First-principles data

1. Nb2Ir6Al3Si (I4mm): DFT (r2SCAN) volume 14 Å³ per atom
2. BaSbAsP (Cm): SOGGA11 volume 29 Å³ per atom
3. NbI3Br (C2/m): HSE06+D3 volume 36 Å³ per atom
4. rubidium oxide (Rb2O) (R-3m): PET-OMat-S (machine-learned potential) volume 34 Å³ per atom [experiment: Rb2O (Fm-3m): volume 25.52 Å³/atom (diffraction)]
5. SrRh2O6 (P-31m): DFT (r2SCAN) volume 14 Å³ per atom
6. ordered Hf0.5Ti0.5N (I41/amd): DFT-LDA volume 10 Å³ per atom
7. SrMgAl3Si (P3m1): PET-MAD-S 1.6 (machine-learned potential) volume 21 Å³ per atom
8. ZrCu3 (P63/mmc): MEAM (force field) volume 14 Å³ per atom
9. Ba3As2O2Se6 (P-3m1): MACE-MPA-0 (machine-learned potential) volume 30 Å³ per atom
10. La2GeBr2 (C2/m): r²SCAN+D3(BJ) volume 33 Å³ per atom
11. Cd3SbBr3 (Pm-3m): DFT (r2SCAN) volume 29 Å³ per atom
12. IrPt2Al4 (C2/m): MACE-MPA-0 (machine-learned potential) volume 15 Å³ per atom
13. U4ReOsAl6 (P-3m1): rVV10 volume 19 Å³ per atom
14. AsSCl (P3m1): DFT-LDA volume 21 Å³ per atom
15. Co3Si (Cmcm): PET-OMat-S (machine-learned potential) volume 11 Å³ per atom
16. SrMg2In6 (Immm): DFT (PBEsol) volume 27 Å³ per atom